Calculated properties

We ran GGA-PBEsol on In3GaP3As in Cm and found that its atomic volume is 25 Å³ per atom.

We ran GGA-PBEsol on hexagonal La2PdAs2 (lanthanum palladium arsenide) in P6_3/mmc (at 1.5 GPa) and found that its atomic volume is 24 Å³ per atom.

When trigonal CaSn2S3 (calcium tin sulfide) in P-3m1 is calculated with HSE06, the atomic volume is 24 Å³ per atom.

We ran PET-OMat-S (machine-learned potential) on tetragonal ordered Hf0.25Zr0.75O2 in I-42m (+0.75% biaxial strain in the (100) plane) and found that its atomic volume is 12 Å³ per atom.

We ran GGA-PBEsol on cubic Cu6PbO8 (copper lead oxide) in Fm-3m (at 6 GPa) and found that its atomic volume is 13 Å³ per atom.

When triclinic BeNa2Se3SiTe in P1 is calculated with GGA-PBEsol, the atomic volume is 25 Å³ per atom.

When Pt2NiZn in Pmmm (spins ferromagnetic) is calculated with GGA-PBEsol, the atomic volume is 13 Å³ per atom.

When rhombohedral Hf-Nb-Mo compound Hf2NbMo3 in R-3m is calculated with GGA-PBEsol, the atomic volume is 18 Å³ per atom.

We ran GGA-PBEsol on ReNiSn in P-43m (at 15 GPa) and found that its atomic volume is 15 Å³ per atom.

When rock-salt CdO (-3% uniaxial strain along [001]) is calculated with SCAN, the atomic volume is 13 Å³ per atom. When unstrained CdO (Fm-3m) is measured, the volume is 12.95 Å³/atom (diffraction).

We ran r²SCAN on NiSe2 in C2/m (+2.4% biaxial strain in the (001) plane) and found that its atomic volume is 18 Å³ per atom. Measurements on unstrained NiSe2 (Pa-3) find a volume of 17.65 Å³/atom (diffraction).

When orthorhombic ordered In0.5Ga0.5Bi in Fdd2 is calculated with MACE-MPA-0 (machine-learned potential), the atomic volume is 36 Å³ per atom.